DFT results

Calculations on Mo2S3Se (space group Pm) with HSE06@PBE yield a theoretical E_g of 1.24 eV. Experiment gives Mo2S3Se (alloy, P63/mmc) an optical gap of 1.79 eV (1 layer, photoluminescence).
Calculations on a (010) film of InAl2P3 (t_film ≈ 12 Å, surface ∥ parent {110}_cubic) with HSE06@PBE yield a theoretical E_g of 1.79 eV.
With revPBE, we obtain for L12 LaSn3 (space group Pm-3m) a theoretical E_g of 0.00 eV. Experimentally, it has a band gap of 0 eV (a metal, no gap).
Calculations on the (0 1 0) facet of Au2InSb (space group P21/m, no. 11) (8.6 Å thick layer) with GGA-PBE yield a theoretical E_g of 0.00 eV.
Calculations on gallium monophosphide with GW (G0W0 from PBE) yield a theoretical E_g of 1.99 eV. In the lab, it shows a band gap of 2.26 eV (cubic, 300 K).
Calculations on the (0 1 0) facet of ordered Ge0.5Si0.5O2 (space group Cc, no. 9) (4.4 Å thick layer) with HSE06@PBE yield a theoretical E_g of 6.08 eV.
With GGA-PBEsol, we obtain for CoNi3Al4 (space group Im-3m, no. 229) a theoretical E_g of 0.00 eV.
Calculations on a sheet of HfNbS4 (space group P2/m, no. 10) (2-layer) with LDA yield a theoretical E_g of 0.00 eV.
Calculations on InGa2Al3P6 (space group P31m, no. 157) with PBE0@PBE yield a theoretical E_g of 2.93 eV.
Calculations on Pd3Li (space group Pm-3m, no. 221) with GGA-PBE yield a theoretical E_g of 0.00 eV.
Calculations on a sheet of B4N3P (space group R-3m, no. 166) (1L) with HSE06@PBE yield a theoretical E_g of 4.39 eV.
Calculations on Cs3Sr2PbCl9 (space group P-3m1) with r2SCAN+D3(BJ) yield a theoretical E_g of 4.98 eV.
With HSE06@PBE, we obtain for the (1 1 0) facet of zinc-blende Si0.5Sn0.5 (8.5-Å-thick slab passivated with hydrogen) a theoretical E_g of 1.76 eV.
Calculations on Ca3MgF8 (space group Pm-3m, no. 221) with r2SCAN+D4 yield a theoretical E_g of 7.14 eV.
Calculations on Ni6CuIn2Au3 (space group Pmm2, no. 25) with LDA yield a theoretical E_g of 0.00 eV.
With revPBE+D3(BJ), we obtain for the (11-20) surface of Li2SnN2 (space group P-3m1) (8.1 Å film) a theoretical E_g of 0.63 eV.
With LDA, we obtain for a (001) film of CsI (about 8 Å thick, with Tl for the outermost Cs) a theoretical E_g of 2.88 eV.
With GGA-PBEsol, we obtain for Be3Ga (space group P-6m2, no. 187) a theoretical E_g of 0.00 eV.
With GGA-PBE, we obtain for the (0001) facet of β-trisilicon tetranitride (5.9 Å thick layer) a theoretical E_g of 2.24 eV. When bulk Si3N4 (amorphous) is measured, the band gap is 5.0 eV (stoichiometric).
With GGA-PBEsol, we obtain for LaYN2 (space group P4/mmm) a theoretical E_g of 0.00 eV.
With r²SCAN, we obtain for Pb3SSe2 (space group Immm) a theoretical E_g of 0.73 eV.
With GGA-PBE, we obtain for ordered YGa0.75Al0.25N2 (space group Pm, no. 6) a theoretical E_g of 1.00 eV.
With PBE0@PBE, we obtain for Ruddlesden-Popper barium orthoplumbate a theoretical E_g of 3.18 eV. In experiments on Ba2PbO4 (I4/mmm), the band gap is 1.7 eV (tetragonal, powder).
With r²SCAN, we obtain for Hf2GaSi (space group Pmn21, no. 31) a theoretical E_g of 0.00 eV.